DFT results

* In2CN (space group R-3m), neutral C vacancy, 28-atom cell: r2SCAN density of states within about 0.4 eV of the Fermi level 0.286 states/eV per atom
* InTe (indium(II) telluride) (space group C2/m), (100)-oriented surface, 11.5 Å thin film: PET-OMAD-S (machine-learned potential) surface energy 0.42 J/m²
* TiVO4 (space group P-421m), (100)-oriented surface, 4.6 Å thin film: PBEsol density of states within about 0.2 eV of the Fermi level 0.380 states/eV per atom, spin polarisation near the Fermi level 93.20 %, largest spin moment on one atom 0.855 μB
* β′-MgAg: PBEsol density of states within about 0.2 eV of the Fermi level 0.280 states/eV per atom, mean Fermi velocity 12.72 10⁵ m/s
* bcc elemental potassium, (111)-oriented surface, 12.2 Å thin film: r2SCAN (remark: doubtful: the k-mesh, or the interpolation on it, may be too coarse) work function 2.22 eV [measured: K (Im-3m): work function = 2.25 eV (mean of literature values)]
* SnCu, (10-10) film, about 11 Å thick, with Pt for the outermost Sn: PBEsol density of states within about 0.2 eV of the Fermi level 0.356 states/eV per atom
* Hf2CN (space group P-3m1): LDA lattice constant a 3.144 Å, lattice constant c 5.418 Å, density 13.71 g/cm³, mean distance to the nearest neighbour 2.259 Å, shortest distance between two atoms 2.254 Å
* MgCuAl2, (001) surface slab, about 7 Å thick, with thallium in place of the outermost aluminum: LDA (remark: doubtful) density of states within about 0.2 eV of the Fermi level 0.425 states/eV per atom
* B2SbP (space group P-4m2): PBE+D3(BJ) energy of mixing from BP and BSb in the F-43m structure 131.8 meV/atom
* L12 Au3Ag, (111)-oriented surface, 4.7 Å thin film: r2SCAN surface energy 0.86 J/m²
* BeGeAs2 (space group R3m), (11-20)-oriented surface, 5.8 Å thin film: PBE surface energy 0.73 J/m²
* ZnSiN2 (zinc silicon nitride) (space group R3m), neutral point defect V_Zn, 28 atoms per supercell: r2SCAN (remark: doubtful) net spin moment of the cell 2 μB
* PtCu3 (space group C2/m), (010) surface, 5.4 Å film: PBEsol work function 4.67 eV
* NbMoSe4 (space group P-3m1), neutral point defect H_i, 36 atoms per supercell: PBE+D3(BJ) (remark: doubtful: the cell's symmetry or starting geometry may have kept it from a lower structure) density of states within about 0.4 eV of the Fermi level 0.492 states/eV per atom
* ordered InSe0.5S0.5 (space group R3m), two-dimensional structure, 2 layers thick: PBE+D3(BJ) (remark: doubtful) ionization potential 6.02 eV
* Pt2Pd2GeSi (space group Pmmm), neutral point defect Pt_Si, 24 atoms per supercell: r2SCAN mean outward shift of the defect site's first shell of neighbours 0.137 Å, largest shift of a host atom 0.365 Å
* WGe2 (space group I4/mmm): WC density of states within about 0.4 eV of the Fermi level 0.294 states/eV per atom
* face-centered cubic gold, (001)-oriented surface, 4.1 Å thin film: PET-OMAD-S (machine-learned potential) surface energy 1.24 J/m² [measured: Au (fcc, Fm-3m): mean surface energy = 1.4 J/m² (solid surface tension)]
* ordered Sn0.25Si0.25Ge0.5 (space group R3m), neutral point defect Ge_Sn (site 2 of 2), supercell size: 32 atoms, reference: pure elements: PBEsol defect formation energy -0.16 eV
* VW3Si8 (space group Immm), (010) surface, 11.8 Å film: rev-vdW-DF2 density of states within about 0.2 eV of the Fermi level 0.569 states/eV per atom
* NaCl-type yttrium monosulphide: PBE density of states within about 0.4 eV of the Fermi level 0.438 states/eV per atom, shear modulus (Hill average) 42.99 GPa, Young's modulus (Hill average) 112.0 GPa, elastic constant C11 234.5 GPa, elastic constant C12 24.69 GPa, elastic constant C44 21.29 GPa [measured: shear modulus = 48.88 GPa (single crystal, isotropic average of ultrasonic single-crystal elastic constants), Young's modulus = 125.5 GPa (single crystal, isotropic average of ultrasonic single-crystal elastic constants), C11 = 250 GPa, C12 = 20 GPa, C44 = 30 GPa]
* Zr8CN7 (space group P-1), point defect S_N (site 2 of 4), 1 of 14 replaced: PBEsol density of states within about 0.4 eV of the Fermi level 0.309 states/eV per atom
* ordered Hf0.75Ti0.25N (space group Pmm2), neutral point defect V_N (next to 5 Hf and 1 Ti), 32 atoms per supercell: PBE density of states within about 0.4 eV of the Fermi level 0.337 states/eV per atom
* PtHg2GaPb2 (space group R-3m): PBE density of states within about 0.4 eV of the Fermi level 0.375 states/eV per atom
* MgAgAs-type TiPtGe: HSE06 computed smallest direct gap 2.591 eV
* PdNiGe (space group Amm2): MACE-MPA-0 (machine-learned potential) (remark: without LO-TO splitting) top optical phonon 275 cm⁻¹
* zinc-blende aluminium arsenide: PBE+D3(BJ) longitudinal speed of sound in a polycrystal 5.874 km/s, transverse speed of sound in a polycrystal 3.321 km/s, elastic Debye temperature 385.9 K [measured: longitudinal speed of sound = 5.7 km/s (approximate, derived from GaAs/AlAs superlattice line frequencies with elastic model, along growth axis, Raman folded acoustic phonons), Debye temperature = 417 K (sphalerite)]
* HfMoN2 (space group P-6m2), neutral point defect V_Mo, 36 atoms per supercell: r²SCAN+SOC density of states within about 0.4 eV of the Fermi level 0.459 states/eV per atom
* FeAlGaF9 (space group P3m1): PBE+U (remark: doubtful: it includes the strain energy of another functional's geometry) energy of mixing from FeAl2F9 and FeGa2F9 in the P-3m1 structure 1.783 meV/atom
* HfSnGe4Si2O16 (space group Cm): r2SCAN density 6.450 g/cm³, mean distance to the nearest neighbour 1.862 Å, lattice constant a 8.889 Å, lattice constant b 5.819 Å, lattice constant c 9.963 Å, β of the conventional cell 116.0 °
* arsenolamprite (arsenic), two-dimensional structure, 3 layers thick: r²SCAN+D4 ionization potential 4.53 eV
* TaWSe2Te2 (space group P3m1), neutral point defect V_Se (next to 3 W), 24 atoms per supercell: rev-vdW-DF2 mean outward shift of the defect site's first shell of neighbours -0.095 Å, largest shift of a host atom 0.114 Å